LiTlB₂F₈ (space group R-3) by HSE06 → calculated minimum direct band gap 7.63 eV, calculated band gap with SOC 6.85 eV, calculated E_g^dir (with SOC) 7.08 eV
Sr2FeTaO6 (space group Fm-3m) by r²SCAN+U → calculated minimum direct band gap 2.73 eV, calculated band gap with SOC 2.64 eV; vs experiment: Sr2FeTaO6 (alloy, Pnma): band gap = 2.08 eV (nanostructure, diffuse reflectance)
PaBr₁₁ (space group P-1) by HSE06 → calculated minimum direct band gap 2.90 eV, calculated band gap with SOC 2.78 eV, calculated E_g^dir (with SOC) 2.85 eV
Na₂KAt₃ (space group I4/mmm) by HSE06 → calculated minimum direct band gap 3.46 eV, calculated band gap with SOC 2.49 eV, calculated E_g^dir (with SOC) 2.49 eV
RbAcF4 (space group P4/mmm) by HSE06 → calculated minimum direct band gap 8.58 eV, calculated band gap with SOC 8.30 eV, calculated E_g^dir (with SOC) 8.30 eV
Fr2AgBiF6 (space group Fm-3m) by HSE06 → calculated minimum direct band gap 5.22 eV, calculated band gap with SOC 3.85 eV, calculated E_g^dir (with SOC) 4.35 eV
Ni₂Tl₂NaF₇ (space group I4/mmm) by HSE06 → calculated minimum direct band gap 4.80 eV, calculated band gap with SOC 4.59 eV
SnCeLi₂Br₈ (space group P-1) by r²SCAN+rVV10 → calculated minimum direct band gap 0.44 eV, calculated band gap with SOC 0.37 eV
C18H18Br2N2 (space group P21/c) by HSE06 → calculated minimum direct band gap 4.18 eV, calculated band gap with SOC 4.15 eV
MgYbK₂P₂ (space group P-4m2) by HSE06 → calculated minimum direct band gap 1.57 eV, calculated band gap with SOC 1.00 eV, calculated E_g^dir (with SOC) 1.07 eV
CdTiO₃ (cadmium titanate) (space group Pmc2₁) by HSE06 → calculated minimum direct band gap 3.97 eV, calculated band gap with SOC 3.96 eV; vs experiment: CdTiO3 (phase not stated): band gap = 2.8 eV; CdTiO3 (Pnma): band gap = 2.8 eV (powder, diffuse reflectance)
Gd₂Ti₂O₇ (gadolinium titanate) (space group C2/m) by HSE06 → calculated minimum direct band gap 5.76 eV; vs experiment: Gd2Ti2O7 (cubic pyrochlore, Fd-3m): band gap = 3.5 eV
AgBiTe2 (space group Pnma) by HSE06 → calculated minimum direct band gap 1.28 eV, calculated band gap with SOC 0.47 eV, calculated E_g^dir (with SOC) 0.61 eV; vs experiment: AgBiTe2 (rocksalt (B1), Fm-3m): band gap = 0.3 eV
Mg₂TiO₄ (magnesium orthotitanate) (space group P4₁22) by HSE06 → calculated minimum direct band gap 5.23 eV, calculated band gap with SOC 5.22 eV
ScAcK₂Te₄ (space group P2/m) by HSE06 → calculated minimum direct band gap 1.91 eV, calculated band gap with SOC 1.61 eV, calculated E_g^dir (with SOC) 1.61 eV
Ga₂SrB₂O₇ (space group Cmcm) by GW (G₀W₀@r²SCAN) → calculated minimum direct band gap 7.25 eV, VBM quasiparticle weight Z 0.79, spectral weight of the quasiparticle peak at the CBM 0.86, calculated band gap with SOC 7.16 eV, calculated E_g^dir (with SOC) 7.25 eV
Sc₂ZnO₄ (space group Fd-3m) by HSE06 → calculated minimum direct band gap 4.88 eV, calculated band gap with SOC 4.88 eV
C₄H₉Br₂NO₂ (space group P2₁2₁2₁) by HSE06 → calculated minimum direct band gap 5.66 eV, calculated band gap with SOC 5.52 eV, calculated E_g^dir (with SOC) 5.52 eV
LaPS4 (space group I41/acd) by HSE06 → calculated minimum direct band gap 3.56 eV, calculated band gap with SOC 3.53 eV
PuAgCsSe₃ (space group Cmcm) by HSE06 → calculated minimum direct band gap 1.18 eV
P₄O₇Se (space group P-1) by HSE06 → calculated minimum direct band gap 4.68 eV, calculated band gap with SOC 4.54 eV
Cs2Na3Br5 (space group C2/m) by r²SCAN+rVV10 → calculated minimum direct band gap 4.62 eV
MoFeSr₃O₇ (space group I4mm) by HSE06 → calculated minimum direct band gap 1.37 eV
In₂MnSe₃S (space group P1) by r²SCAN+rVV10 → calculated minimum direct band gap 1.50 eV
MnSr₂Cl₆ (space group P2₁/c) by HSE06 → calculated minimum direct band gap 5.25 eV
NiTl₃Na₃Br₈ (space group R-3m) by HSE06 → calculated minimum direct band gap 3.02 eV, calculated band gap with SOC 2.83 eV
C₁₈H₁₄O₂S₂ (space group P-1) by HSE06 → calculated minimum direct band gap 1.60 eV, calculated band gap with SOC 1.29 eV
MnAg₂KBr₈ (space group P-1) by HSE06 → calculated minimum direct band gap 0.48 eV
K₃IrC₆N₆ (space group Pbcn) by r²SCAN → calculated minimum direct band gap 5.95 eV, calculated band gap with SOC 5.70 eV
RbNaTl2I4 (space group P2/m) by HSE06 → calculated minimum direct band gap 3.45 eV, calculated band gap with SOC 3.10 eV, calculated E_g^dir (with SOC) 3.10 eV
Zn2Mo3O8 (space group P63mc) by HSE06 → calculated minimum direct band gap 2.92 eV, calculated band gap with SOC 2.91 eV; vs experiment: smallest direct gap = 1.9 eV (single crystal, photoelectrochemical photocurrent spectrum), band gap = 1.9 eV
MgCaBaBr₆ (space group P-31c) by HSE06 → calculated minimum direct band gap 5.74 eV, calculated band gap with SOC 5.63 eV